Formula	Symmetry	System	Functional	Remark	Result	experimental value
wurtzite cadmium telluride	P6_3mc	-	GW (G0W0@r2SCAN)	-	calculated band gap 1.86 eV	CdTe (P63mc): band gap = 1.47 eV (film, UV-Vis absorption)
Ba2CoH6	Fm-3m	double counting: fixed, kelvin: 600	r2SCAN+DMFT at 600 K with a fixed double counting, paramagnetic	-	DMFT-calculated electronic gap of the paramagnet 0.0 eV; correlation-induced mass enhancement calculated with DMFT 1.33	-
Sr5Bi2O2	P4/mmm	-	r2SCAN+rVV10	-	shear modulus G 28 GPa; modulus of elasticity 70 GPa	-
ordered NiSn0.5Ge0.5	Pbcm	-	r2SCAN	-	cell volume per atom 15.2 Å^3/atom	-
SrAl2Sb2O7	R-3	(0001) slab	r2SCAN	may be polar	surface energy 1.91 J/m^2	-
aluminum tetraoxycarbide	Cmc2_1	-	derived from diffusion Monte Carlo on cohesion (with LDA's fixed nodes) and from the RPA on formation and cohesion (on r2SCAN's orbitals)	-	RPA underbinding in the cohesive energy 0.28 eV/atom	-
magnesium antimonide	P-3m1	-	HSE06	-	calculated band gap 0.62 eV	band gap = 0.82 eV (hexagonal)
ordered ZrSb0.5P0.5	P6_3/mmc	-	r2SCAN	-	D_calc 6.53 g/cc; energy relative to competing phases -103 meV atom⁻¹; E_coh 5.61 eV/atom; electronic DOS g(E_F) 0.25 per eV per atom	-